{"formula": "Mn3N2", "sg": "No. 123", "lab value": "Mn3N2 (I4/mmm): ordered moment = 3.4 μB (for Mn, 11 K, neutron powder diffraction)", "xc": "r2SCAN+rVV10", "density of states within about 0.4 eV of the Fermi level [states/eV per atom]": 0.328, "largest spin moment on one atom [μB]": 3.475}
{"formula": "FePtNi2", "sg": "No. 123", "xc": "r²SCAN", "density of states within about 0.4 eV of the Fermi level [states/eV per atom]": 0.606, "spin polarisation near the Fermi level [%]": -60.39, "largest spin moment on one atom [μB]": 3.375}
{"formula": "ordered Cd0.25Hg0.25Zn0.5S0.75Se0.25", "sg": "No. 8", "xc": "MACE-MPA-0 (machine-learned potential)", "shear modulus (Hill average) [GPa]": 20.37, "Young's modulus (Hill average) [GPa]": 54.39, "highest zone-centre vibration of the computed cell [cm⁻¹]": 285.7, "energy of mixing from Hg2Zn2S3Se and Cd2Zn2S3Se in the Cm structure [meV/atom]": -1.185, "Poisson's ratio (Hill average)": 0.335, "longitudinal speed of sound in a polycrystal [km/s]": 3.934}
{"formula": "Ag8Al3", "sg": "C2/m", "case": "neutral Al vacancy (next to 12 Ag), 33-atom cell", "xc": "r²SCAN", "mean outward shift of the defect site's first shell of neighbours [Å]": -0.009, "largest shift of a host atom [Å]": 0.056}
{"formula": "Ta2Nb4As3P3", "sg": "No. 8", "case": "molybdenum replacing niobium (MoNb) (site 1 of 4), 1 in 12", "xc": "GGA-PBEsol", "substitution energy [eV]": 0.8}
{"formula": "ordered Hf0.2Zr0.8Se2", "sg": "No. 12", "xc": "HSE06+D3(BJ)", "theoretical widest gap near the Fermi level [eV]": 0.574, "theoretical gap between filled and empty levels [eV]": 0.574}
{"formula": "RuNiCu8Al2", "sg": "No. 156", "xc": "HSE06", "density of states within about 0.4 eV of the Fermi level [states/eV per atom]": 0.350}
{"formula": "MnCu3O4", "sg": "Fmmm", "xc": "r²SCAN", "density [g/cm³]": 5.811, "mean distance to the nearest neighbour [Å]": 1.929, "lattice constant a [Å]": 5.728, "lattice constant b [Å]": 5.907, "lattice constant c [Å]": 10.46, "mean distance from Cu to its 4 nearest neighbours [Å]": 1.974}
{"formula": "cinnabar-type HgSe", "case": "tin replacing mercury (SnHg), 1 in 12", "lab value": "undoped HgSe (F-43m): band gap = 0.0 eV (zero-gap material)", "xc": "GW (G0W0 from r2SCAN)", "theoretical widest gap near the Fermi level [eV]": 0.835, "theoretical gap between filled and empty levels [eV]": 0.835}
{"formula": "SrCa2N2", "sg": "No. 164", "case": "arsenic replacing nitrogen (AsN), 1 in 12", "xc": "DD-r2SCANH", "theoretical widest gap near the Fermi level [eV]": 3.040, "theoretical gap between filled and empty levels [eV]": 3.040}
{"formula": "thortveitite-type Ca2As2O7", "case": "germanium replacing arsenic (GeAs), 1 in 6", "xc": "HSE06", "remark": "doubtful: two programs disagree under PBEsol", "substitution energy [eV]": 1.4}
{"formula": "Ce2Cu2O2TeS", "sg": "No. 74", "xc": "SOGGA", "remark": "doubtful: it includes the strain energy of another functional's geometry", "energy of mixing from CeCuOTe and CeCuOS in the P4/nmm structure [meV/atom]": 24.52}
{"formula": "AuCu2GaTe4", "sg": "I-42m", "case": "Si substituting for Ga, 1 in 4", "xc": "r²SCAN", "lattice constant a [Å]": 6.042, "lattice constant c [Å]": 11.91, "mean distance from the doped site to its 4 nearest neighbours [Å]": 2.573, "change in volume per atom [%]": -0.398}
{"formula": "A15 Ta3Au", "case": "platinum replacing gold (PtAu), 1 in 8", "xc": "WC", "density of states within about 0.4 eV of the Fermi level [states/eV per atom]": 1.095}
{"formula": "Ba2In6Sn", "sg": "P-3m1", "xc": "PET-OMat-S (machine-learned potential)", "remark": "without LO-TO splitting", "highest zone-center phonon frequency [cm⁻¹]": 123}
{"formula": "Cs5CuBi2", "sg": "No. 166", "case": "(10-10) surface, 9.3 Å film", "xc": "GGA-PBEsol", "surface energy [J/m²]": 0.3}
{"formula": "Cs2CdAsH", "sg": "No. 11", "case": "(100) surface, 21.7 Å film", "xc": "optB88-vdW", "remark": "doubtful: it includes the strain energy of another functional's geometry", "surface energy [J/m²]": 0.2}
{"formula": "ScNi4Cu", "sg": "No. 216", "case": "neutral vacancy on the nickel sublattice (VNi), 24-atom cell, from the pure elements", "xc": "r²SCAN", "remark": "doubtful: the cells may be in different spin or electronic states, so their differences needn't come from the stated change", "formation energy [eV]": 1.3}
{"formula": "Ta5Te2", "sg": "No. 139", "case": "two-dimensional structure, 2 layers", "xc": "r2SCAN+D3(BJ)-ATM", "work function [eV]": 3.8}
{"formula": "Sn2S3Se", "sg": "Cm", "xc": "r2SCAN+D3(BJ)", "lattice constant a [Å]": 13.65, "lattice constant b [Å]": 3.702, "lattice constant c [Å]": 6.404, "β of the conventional cell [°]": 117.9}
{"formula": "Co2PdNi4", "sg": "No. 160", "case": "(11-20) surface, 6.3 Å film", "xc": "r²SCAN", "remark": "doubtful: it includes the strain energy of another functional's geometry", "surface energy [J/m²]": 2.1}
{"formula": "Ti3Ru2Pt", "sg": "No. 123", "case": "(110) surface, 4.4 Å film", "xc": "vdW-DF2", "theoretical band gap [eV]": 0.0}
{"formula": "ordered Ba0.5Sr0.5O", "sg": "No. 187", "case": "(11-20) surface, 9.1 Å film", "xc": "HSE06", "electron affinity [eV]": 1.2}
{"formula": "Al6PAsSb4", "sg": "No. 1", "case": "lead replacing aluminum (PbAl) (site 6 of 6), 1 in 24", "xc": "SOGGA11", "remark": "doubtful", "substitution energy [eV]": 1.9}
{"formula": "CuSbF6", "sg": "No. 225", "case": "neutral copper-on-antimony antisite (CuSb), 32-atom cell, from the pure elements", "xc": "GGA-PBEsol", "remark": "doubtful", "formation energy [eV]": 4.7}
{"formula": "Pt3Al", "sg": "No. 221", "case": "(311) surface, 5.8 Å film", "xc": "HSE06", "density of states within about 0.2 eV of the Fermi level [states/eV per atom]": 0.465}
{"formula": "CoBiAsO5", "sg": "No. 2", "case": "neutral lithium interstitial (Li_i), 32-atom cell, from the pure elements", "xc": "r2SCAN+rVV10", "formation energy [eV]": -0.5}
{"formula": "Ag3Cu2", "sg": "No. 166", "case": "lead replacing silver (PbAg) (next to 12 Ag), 1 in 21", "xc": "r²SCAN", "lattice constant a [Å]": 2.825, "lattice constant c [Å]": 33.47, "mean distance from the doped site to its 12 nearest neighbours [Å]": 2.956, "change in volume per atom [%]": 2.010}
{"formula": "ZrSnSe4", "case": "gallium replacing tin (GaSn) in a sheet, 25% Ga", "xc": "HSE12s", "work function [eV]": 6.7}
{"formula": "La3Ag2NiGa2Sn", "sg": "No. 38", "xc": "BEEF-vdW", "volume [Å³ per atom]": 24}
{"formula": "Ta2WMo2S10", "case": "neutral tungsten-on-tantalum antisite (WTa) (site 1 of 2) in a sheet, 30-atom cell, from the pure elements", "xc": "r2SCAN+D3(BJ)", "formation energy [eV]": 0.8}
{"formula": "Mn3V9Si4", "sg": "No. 221", "xc": "r²SCAN", "remark": "doubtful", "net magnetic moment [μB per atom]": 0.5}